Computed values

HSE06 predicts that Cu2 V3 [I4/mmm, #139] (at 9 GPa) has a mean atomic volume of 12.0 Å3/atom.
GAM predicts that Cr1 Cu1 Ta2 [Fm3̄m, #225] has a mean atomic volume of 15.1 Å3/atom.
r2SCAN predicts that ordered Hf₀.₇₅Ti₀.₂₅RhBi [P4̄3m, #215] has a mean atomic volume of 21.3 Å3/atom.
r2SCAN+SOC predicts that Ba3V2O8 [R-3m] (at 4 GPa) has a mean atomic volume of 15.2 Å3/atom. In experiments on Ba3V2O8 (R-3m) at ambient pressure, the volume is 15.88 Å³/atom (diffraction).
HISS predicts that In2SbTe [P4/mmm] has a mean atomic volume of 28.4 Å3/atom.
PET-MAD-S 1.6 (machine-learned potential) predicts that Pb1 S1 Se1 Sn1 [R3m, #160] has a mean atomic volume of 27.1 Å3/atom.
Stillinger-Weber (force field) predicts that Cd1 S1 Te5 Zn5 [Cm, #8] has a mean atomic volume of 27.7 Å3/atom.
MACE-MPA-0 (machine-learned potential) gives Ge1 Ti1 Y1 [P4/nmm, #129] a mean atomic volume of 20.9 Å3/atom. Experimentally, it has a volume of 20.85 Å³/atom (diffraction).
PET-OMat-S (machine-learned potential) gives Co1 Pb1 Sn1 [Ima2, #46] a mean atomic volume of 20.0 Å3/atom.
r2SCAN+D4 predicts that Al1 As2 Ga2 P1 [I4̄m2, #119] (+3% [100] uniaxial strain) has a mean atomic volume of 22.0 Å3/atom.
HSE06 gives Ba2 H2 Se1 [P3̄m1, #164] a mean atomic volume of 27.3 Å3/atom.
PBEsol predicts that Li4 O6 Sn1 Ti1 [C2/m, #12] has a mean atomic volume of 9.8 Å3/atom.